DD-PBE0 gives WZ InP ([11-20]–[0001] shear strain: +3%) a calculated Eg (direct) of 1.192 eV. Measurements on InP (P63mc) find a band gap of 1.42 eV (nanostructure, 300 K, photoluminescence).